DFT results

Calculations on RbLiMoO₄ (lithium rubidium molybdate) (Cc) with r2SCANh yield a theoretical direct band gap of 6.01 eV, a volumetric mass density of 3.27 g/cm^3 and a formation energy ΔEcp relative to the most competing phases of -14 meV per atom. With r2SCAN+D4, we obtain for NO₃Br (bromine mononitrate) (P2₁) a volumetric mass density of 2.85 g/cm^3 and a formation energy ΔEcp relative to the most competing phases of 56 meV per atom. With r²SCAN, we obtain for TbCl₂F (C2/c) a volumetric mass density of 4.99 g/cm^3 and a formation energy ΔEcp relative to the most competing phases of 1 meV per atom. Calculations on Sr₃Tc₂O₅(OH)₄ (C2) with r2SCAN+rVV10 yield an E_f of -2.05 eV per atom. Calculations on VMn (Pm-3m) with GGA-PBE yield a volumetric mass density of 7.43 g/cm^3, a formation energy ΔEcp relative to the most competing phases of -167 meV per atom, a cohesive energy of the solid of 4.92 eV per atom and a density of states at the Fermi level of 0.30 per eV per atom. Calculations on Y₃Tl (Pm3̄m) with r²SCAN yield a B0 of 49 GPa. With r²SCAN, we obtain for NaSrCrH₆ (F4̄3m) a net spin moment of 0.00 Bohr magnetons per atom. When Li2S (Fm-3m) is measured, the density is 1.66 g/cm³ (given as specific gravity) and the cohesive energy is 3.59 eV per atom (heats of formation). Calculations on anticotunnite lithium sulphide with r2SCAN+rVV10 yield a volumetric mass density of 1.79 g/cm^3, a formation energy ΔEcp relative to the most competing phases of 56 meV per atom and a cohesive energy of the solid of 3.56 eV per atom. As measured, CaZrO3 (Pnma) has a formation enthalpy of -1765.2 kJ/mol, or -3.6591 eV/atom (298 K). With HSE06, we obtain for CaZrO3 (R-3c) an E_f of -3.39 eV per atom. With r²SCAN, we obtain for RbMn2CuAs2 (P4/nmm) a mean atomic volume of 21.5 Å³ per atom. With r²SCAN, we obtain for Cs₂CoVCl₆ (Pmma) a volumetric mass density of 3.55 g/cm^3, a formation energy ΔEcp relative to the most competing phases of -7 meV per atom and a cohesive energy of the solid of 3.67 eV per atom. Experiment gives LuMn2Ge2 (I4/mmm) an ordered moment of 2.32 μB (polycrystal, for Mn, 2 K, neutron powder diffraction). With GGA-PBE, we obtain for LuMn₂Ge₂ (I4/mmm) a maximum local magnetic moment of 2.11 μB, a magnetization of 0.00 T, a Fermi-level spin polarization magnitude of 0.0 % and a ferromagnetic stabilization energy relative to the lowest competing magnetic order of -17 meV per magnetic atom. Measurements on MnSn(BO3)2 (R-3) find a saturation moment per atom of 0.502 μB (powder, in a saturating field, 1.8 K, saturation magnetization in fields up to 14 T). With r2SCAN+U, we obtain for tusionite (MnSn(BO₃)₂) a maximum local magnetic moment of 4.33 μB, a magnetization of 0.00 T and a ferromagnetic stabilization energy relative to the lowest competing magnetic order of -1 meV per magnetic atom. Calculations on CsICl2 (R-3m) with HSE06 yield a theoretical E_gap of 3.27 eV. Calculations on W3Be (Pm-3n) with GGA-PBE yield a net spin moment of 0.00 Bohr magnetons per atom. With G0W0@r2SCAN, before the exciton, we obtain for LiLuSi₂O₆ (C2/c) a theoretical QP gap Eg (G₀W₀, no e–h interaction) of 8.39 eV. Calculations on Na₂TcO₃ (C2/m) with r²SCAN yield a mean atomic volume of 11.3 Å³ per atom. Calculations on MgZrN2 (I41/amd) with GGA-PBE yield a modulus of rigidity of 131 GPa and an elastic modulus (E) of 317 GPa. With r2SCAN+rVV10, we obtain for Ca₂Pm₃S₄ (P3̄m1) a mean atomic volume of 25.2 Å³ per atom. With GGA-PBE, we obtain for K₂Ni₃Se₄ (Fddd) a volumetric mass density of 4.33 g/cm^3, a formation energy ΔEcp relative to the most competing phases of -51 meV per atom and a cohesive energy of the solid of 3.58 eV per atom. With r²SCAN, we obtain for PbSn₃O₄ (P4/nmm) a Sn s-orbital contribution to the top of the valence band of 36 %. With HSE06, we obtain for Pa₂Mo₂O₁₁ (R3̄m) a theoretical E_gap of 4.64 eV. Calculations on BaPd₄P₄ (I4/mmm) (spin-restricted) with r2SCAN+rVV10 yield a theoretical E_gap of 0.00 eV. With r²SCAN, we obtain for InRhO2(OH)2 (R3m) a net spin moment of 0.00 Bohr magnetons per atom.